When M-type TaLuO4 is calculated with DFT (r2SCAN), the theoretical lowest direct bandgap is 4.76 eV.
We ran r²SCAN+rVV10 on the rubidium chromium oxide Rb3Cr5O10 (No. 8) and found that its density ρ is 4.63 g/cm³, its energy relative to competing phases is 21 meV per atom, its cohesive energy per atom is 5.04 eV/atom and its Fermi-level density of states is 0.35 per eV per atom.
We ran DFT (r2SCAN) on the iron chromium sulfide Fe3Cr5S12 (No. 147) and found that its volume is 17.5 A^3/atom.
When LuCu2Al (R-3m) is calculated with DFT (r2SCAN), the density ρ is 8.63 g/cm³, the energy relative to competing phases is 40 meV per atom, the cohesive energy per atom is 4.31 eV/atom and the Fermi-level density of states is 0.41 per eV per atom.
We ran r²SCAN+rVV10 on the manganese oxide MnO2 (No. 166) and found that its volume is 10.4 A^3/atom. Experiment gives MnO2 (P42/mnm) a volume of 9.25 Å³/atom (diffraction).
We ran DFT (r2SCAN) on the thallium copper oxide TlCuO3 (No. 161) and found that its density ρ is 9.50 g/cm³ and its cohesive energy per atom is 3.55 eV/atom.
When the praseodymium nickel cobalt oxide Pr2NiCoO6 (No. 148) is calculated with DFT (r2SCAN) (remark: 4f moments left out), the net magnetic moment μ is 0.30 μB per atom.
We ran r²SCAN+U on the lithium iron chromium fluoride LiFeCrF6 (No. 65) (remark: the magnetic order is undecided) and found that its max. atomic moment is 3.46 μB, its volume magnetization μ_0M is 0.12 T and its magnetic energy difference ΔE = E_other − E_FM (lowest-energy other order) is -5.9 meV per magnetic atom.